First-principles data

crystal; symmetry; system; experiment; theory; volume per atom [Å^3/atom]
ordered CaS0.75Se0.25; P4/mmm; at p = 1.5 GPa; -; TM; 23.0
TaSiGe; P3212; -; -; BEEF-vdW; 15.5
KN3; R-3m; -; KN3 (I4/mcm): volume = 16.62 Å³/atom (diffraction); PBEsol; 20.0
Zn2GeSiAs4; I-42m; -; -; HSE06; 22.2
Ti2Ru2NiCuAl2; P-4m2; -; -; SevenNet-l3i5 (machine-learned potential); 13.7
SrMgZn; P4/nmm; -; -; r2SCAN+SOC; 28.1
Zr4RuPd; P4/mmm; -; -; HSE06; 19.4
Zr2GaC; R3m; -; -; HSE06; 16.9